Computed values

PBEsol run on cubic cesium lead chloride, +0.8% (111) biaxial strain finished: unit-cell parameter a = 5.623 Å, D_calc = 4.172 g cm⁻³, mean distance to the closest neighbouring atom = 3.039 Å, minimum distance from Cl to its nearest neighbors = 2.811 Å, maximum first-shell Cl–neighbour separation r_max = 2.811 Å, relative change in the (111) interplanar spacing = -1.106 %; vs experimental value: unstrained CsPbCl3 (cubic perovskite, Pm-3m): density 4.168 g/cm³ (323 K, X-ray density); unstrained CsPbCl3 (perovskite, Pm-3m): a = 5.605 Å (high-temperature form, above 47 C)
rSCAN run on Hf2N2O [C2/c] (remark: doubtful) finished: orientationally averaged effective hole mass (harmonic average) = 0.752 m0
PET-OMAD-S (machine-learned potential) run on GaIn2PSb2 [P3m1] finished: lowest optical phonon frequency at Γ (imaginary shown as negative) = 34.62 cm^-1
RPBE run on CdMgSe2 [R3m], in the unit cell of MgZnSe2 (remark: without LO-TO splitting) finished: highest optical phonon frequency at Γ = 304 cm^-1
GFN1-xTB (tight binding) run on Ge3Si [P3m1], -1.5% (0001) biaxial strain finished: mean atomic volume = 23 Å^3/atom
PET-OMat-S (machine-learned potential) run on CdMg7S6Te2 [P3m1] finished: bulk modulus = 47 GPa
r²SCAN+rVV10 run on Ga3InSe3S [P3m1], at a pressure of 4 GPa finished: theoretical smallest valence-to-conduction band gap at the same k-point = 1.280 eV
PET-OMat-S (machine-learned potential) run on C2Si [P3m1] finished: mean atomic volume = 9 Å^3/atom
r²SCAN run on ZnMgO2 [P3m1], at a pressure of 16 GPa finished: theoretical bandgap = 2.0 eV; vs experimental value: ZnMgO2 (alloy, P63mc): band gap 4.5 eV (film)
PBE run on PbFCl [P63/mmc], ε_[0001] = +0.5%, uniaxial finished: theoretical bandgap = 3.5 eV; vs experimental value: unstrained PbFCl (P4/nmm): band gap 5.2 eV (single crystal, reflection spectroscopy)
PBE run on Pt2Co2SiGe [P-6m2] finished: magnetic moment = 0.3 Bohr magnetons per atom
PBEsol run on AlInGa2Zn2O8 [Pm] (remark: doubtful) finished: orientationally averaged effective hole mass (harmonic average) = 1.147 m0